Crystal & Symmetry & Case & Functional & Remark & Result & expt. \\
\hline
SnPbMg2Se2Te2 & P3m1 & -2% biaxial strain in the (0001) plane & LDA & - & theoretical Eg^dir 1.332 eV & - \\
Fe2Cu3Ge & P6_3/mmc, No. 194 & - & MS2 & - & atomic volume 12 Å^3/atom & - \\
Ti2Co4IrPt & P4/mmm, No. 123 & - & r2SCAN & - & length of lattice vector a 3.683 Å; lattice parameter c 7.300 Å; crystal density 12.06 g cm⁻³; mean nearest-neighbour distance 2.591 Å & - \\
AgGaS2 & R-3m & +2.25% shear strain between [11-20] and [1-100] & PBEsol+D3 & doubtful & harmonic mean of the directional hole effective masses 0.575 m_e & - \\
C4H8N10O8 & P-1, No. 2 & at 3 GPa & rVV10 & - & atomic volume 9 Å^3/atom & C4H8N10O8 (P-1) at ambient pressure: volume = 9.79 Å³/atom (296 K, diffraction) \\
CdAt2 & R-3m & - & rVV10 & - & c13 12.43 GPa; c33 27.20 GPa; c44 5.79 GPa; Poisson's ratio (Voigt–Reuss–Hill average) 0.322 & - \\
RuZn7 & Fm-3m, No. 225 & +2% uniaxial strain along [001] & HSE06 & - & D(E) averaged from about 0.2 eV below to about 0.2 eV above EF 0.329 states/eV per atom & - \\
Ni2CuSn2 & P3m1, No. 156 & - & LDA & - & D(E) averaged from about 0.2 eV below to about 0.2 eV above EF 0.359 states/eV per atom & - \\
Sn3Zr2SSe9 & P3m1 & +1.5% uniaxial strain along [11-20] & rev-vdW-DF2 & - & theoretical bandgap energy 0.2 eV & - \\
LiMgLa2Ru2Si4 & C222 & +3% biaxial strain in the (001) plane, other dimensions held & SevenNet-l3i5 (machine-learned potential) & - & E_strain 21.07 meV atom⁻¹; ⟨σ∥⟩ (tension positive) 5.742 GPa & - \\
Li2NbVSe4 & P-6m2, No. 187 & - & PBEsol & - & c13 37.10 GPa; c33 109.8 GPa; c44 46.69 GPa; Poisson's ratio (Voigt–Reuss–Hill average) 0.215; longitudinal acoustic velocity (polycrystalline average) 4.918 km s⁻¹; shear sound speed (polycrystalline) 2.964 km s⁻¹ & - \\
SrCa3Ni4 & P3m1, No. 156 & - & r2SCAN & - & D(E) averaged from about 0.2 eV below to about 0.2 eV above EF 0.640 states/eV per atom; spin polarization P close to the Fermi level 17.77 %; Hill shear modulus 14.37 GPa; VRH-averaged elastic modulus E 37.43 GPa; c11 79.59 GPa; c12 27.56 GPa & - \\
calcium metaniobate & P4/mmm, No. 123 & - & PBEsol & - & formation energy -2.9 eV/atom & CaNb2O6 (Pbcn): formation enthalpy = -2664 kJ/mol (powder, 298.15 K) \\
Ba3In2O6 & I4/mmm & - & r2SCAN & - & theoretical Eg^dir 1.930 eV & - \\
CdGa4As4Se & R3m, No. 160 & - & HSE06 & - & length of lattice vector a 4.049 Å; lattice parameter c 50.48 Å; crystal density 5.350 g cm⁻³; mean nearest-neighbour distance 2.473 Å; minimum first-shell distance around Ga 2.430 Å; maximum first-shell Ga–neighbour separation r_max 2.473 Å & - \\
V2AgO6 & P-1, No. 2 & - & HSE06 & - & theoretical bandgap energy 1.8 eV & - \\
Na2CaBe2F8 & R-3m, No. 166 & - & SG4 & doubtful: it includes the strain energy of another functional's geometry & formation energy -3.2 eV/atom & - \\
Ti4AlC2O & P-6m2, No. 187 & on the lattice of Ti4GaC2O & r2SCAN & - & bulk modulus B 190 GPa & - \\
Cd3CaO4 & Cmmm, No. 65 & -0.5% biaxial strain in the (001) plane & optB88-vdW & - & atomic volume 14 Å^3/atom & - \\
Al4S4TeSe & Cm, No. 8 & - & PET-MAD-S 1.6+D3(BJ) (machine-learned potential) & - & atomic volume 22 Å^3/atom & - \\
CsRbHgTe & P-43m & - & HSE06 & - & formation energy -0.8 eV/atom & - \\
Ti5Zr & Amm2, No. 38 & - & r2SCAN & - & atomic volume 18 Å^3/atom & - \\
Co2VSi2 & I4/mmm & - & r2SCAN & - & atomic volume 12 Å^3/atom & - \\
La3RuSn & Pm-3m & at 1 GPa & PBEsol & - & D(E) averaged from about 0.2 eV below to about 0.2 eV above EF 0.574 states/eV per atom & - \\